Task: estimate the r²SCAN result for rhombohedral TeO3 in R-3m.
Answer: volume 14 Å³/atom
In experiments on TeO3 (R-3c), the volume is 11.27 Å³/atom (diffraction).

Q: What does r²SCAN give for the (100) surface of X1-Tb2SiO5 (remark: 4f levels left out)?
A: The ionization potential is 5.7 eV.

Task: estimate the HSE result for orthorhombic Cs2As3 in Fddd.
Answer: calculated least direct gap 1.41 eV and calculated band gap with spin-orbit coupling 1.29 eV

Q: What does r2SCAN+rVV10 give for the (114) surface of Mg2SnTe4 in I-4 (remark: may be polar)?
A: The surface energy is 0.5 J/m2.

Task: estimate the r2SCAN+rVV10 result for rhombohedral Ni3CsGe4 in R-3m (NSP calculation).
Answer: volume 19 Å³/atom

Task: estimate the r2SCAN+U result for the (111) surface of orthorhombic AlMn2CuO6 in Ibca (remark: with the H2O split).
Answer: adsorption energy of H2O on a metal or metalloid ion -1.27 eV

Task: estimate the the study of adsorption in HSE06+D4 (starting from r2SCAN's structures) result for the (111) surface of orthorhombic NiScC2 in Amm2.
Answer: adsorption energy of H by HSE06+D4 -1.57 eV

Task: estimate the r2SCAN+rVV10 result for the (130) surface of orthorhombic Sr5As2Te2 in Cmcm.
Answer: ionization potential 3.9 eV

Task: estimate the r²SCAN result for cupromolybdite (Mo2Cu3O9).
Answer: density 4.51 g/cm³, energy above competing phases 10 meV/atom and cohesive energy 4.98 eV/atom

Task: estimate the the study of a defect (r2SCAN+rVV10, along one configuration coordinate) result for substitutional carbon on the nitrogen site (CN) in monoclinic ZrHfN2IBr in P21/m.
Answer: room-temperature width of the acceptor's emission band 0.37 eV and defect's Huang-Rhys factor 5.9

Task: estimate the r²SCAN result for low-temperature monoclinic BiPO4.
Answer: calculated band gap 4.5 eV
Experimentally, it has an optical gap of 3.8 eV (from a Tauc plot for an indirect gap, at an unstated temperature, by diffuse reflectance, on a powder).

Q: What does r²SCAN give for Hf3Os2Au2 in I4/mmm?
A: The bulk modulus is 207 GPa.

Task: estimate the r²SCAN result for the (101) surface of monoclinic Ga6Ba16O in C2.
Answer: surface energy 0.4 J/m2

Task: estimate the HSE result for orthorhombic BaSi2O2N2 in Pbcn.
Answer: calculated least direct gap 4.44 eV

Task: estimate the r2SCAN+rVV10 result for tetragonal Zn3Mg2As2Te2 in P-421m.
Answer: calculated band gap 0.5 eV

Q: What does r²SCAN give for monoclinic Pa2Pt2Y2Ce7O24 in Cm?
A: The shear modulus is 76 GPa and the Young's modulus is 201 GPa.